DFT results

[the bands' velocities (r2SCAN, with PBEsol's spin-orbit correction)] TlSn₂Te₃ (P3̄m1), spin-orbit: if heavy: ħω_p (r2SCAN, incl. any SOC correction) = 3.25 eV
[r²SCAN] Zr4CuP (P4/mcc), (211) surface: surface energy γ = 1.75 J/m²
[r2SCAN+rVV10] tetragonal dizinc titanate: mean atomic volume = 10.7 Å³ per atom; vs experiment: volume 10.81 Å³/atom (diffraction)
[r2SCAN+U] double perovskite strontium iron molybdate (I4/m): theoretical E_gap = 0.00 eV; vs experiment: band gap 0 eV (tetragonal double perovskite, metallic, no gap)